Sr-åkermanite (Sr2MgSi2O7) (P-421m): theory against experiment

Formation energy. Calculations give -3.102 eV/atom with HSE06, -3.148 eV/atom with rVV10, -3.176 eV/atom with HSEsol, -3.322 eV/atom with LDA, -2.831 eV/atom with RPBE, -3.191 eV/atom with HSE06+D3, -3.266 eV/atom with r2SCANh, -2.982 eV/atom with PBE, -3.246 eV/atom with r²SCAN, -3.264 eV/atom with SCAN, -3.115 eV/atom with PBE0, -3.291 eV/atom with r2SCAN+rVV10, -3.236 eV/atom with optB88-vdW and -3.175 eV/atom with vdW-DF3-opt2. Experiment gives -921.74 kcal/mol, or -3.3309 eV/atom (formation enthalpy, 298 K).

Volume. Calculations give 13.95 Å³/atom with LAK, 14.57 Å³/atom with BLYP, 13.93 Å³/atom with revPBE+D3, 13.78 Å³/atom with MS2, 13.23 Å³/atom with LDA, 13.84 Å³/atom with vdW-DF-cx, 14.37 Å³/atom with BEEF-vdW, 13.97 Å³/atom with revTPSS, 13.78 Å³/atom with PBEsol, 14.23 Å³/atom with PBE, 13.7 Å³/atom with r2SCAN+D4, 13.87 Å³/atom with HSE06, 14.62 Å³/atom with revPBE and 13.86 Å³/atom with PBE0. Measurements give 13.81 Å³/atom (293 K, diffraction).

Static dielectric constant. Calculations give 7.8 with r²SCAN. Measurements give 8.3 (polycrystal, microwave measurement).

Highest zone-center phonon (calculated without LO-TO splitting). Calculations give 1007 cm⁻¹ with r²SCAN. In the lab it is 1006 cm⁻¹ (powder, FT-IR absorption in KBr discs).

Lattice constant a. Calculations give 8.09 Å with PBE, 8.004 Å with PBEsol, 8.02 Å with HSE06, 8.033 Å with LAK, 7.987 Å with SCAN, 7.913 Å with LDA, 7.996 Å with r2SCANh, 8.155 Å with revPBE, 8.018 Å with PBE0, 8.007 Å with MS2, 8.023 Å with vdW-DF3-opt2, 8.013 Å with r²SCAN, 8.142 Å with BLYP and 8.176 Å with RPBE. Measurements give 8.011 Å (295 K, powder XRD) and 8.01 Å (powder X-ray diffraction).

Bulk modulus. Calculations give 95 GPa with r²SCAN and 97 GPa with r2SCAN+rVV10. Experiment gives 107 GPa (high-pressure synchrotron X-ray diffraction).